Computed values

Compound  Space group  System  Functional  Result  measured
cesium chromium fluoride (Cs$_3$CrF$_7$)  #127  -  DFT-r2SCAN  net magnetization 0.18 μB per atom  -
indium sulfide (In$_2$S$_3$)  #167  -  revPBE+D3  computed band gap E$_g$ 0.50 eV  In2S3 (I41/amd): band gap = 2.12 eV (powder, optical characterisation)
magnesium scandium gallium oxide (MgScGaO$_4$)  #160  biaxial ε$_∥$ = -0.8%, (0001) plane  DFT-PBEsol  ΔE vs. the undeformed cell 1.429 meV/atom; mean in-plane normal stress in the tension-positive convention -2.373 GPa  -
HfPt2Se6  P-3m1  -  rev-vdW-DF2  computed band gap E$_g$ 0.00 eV  -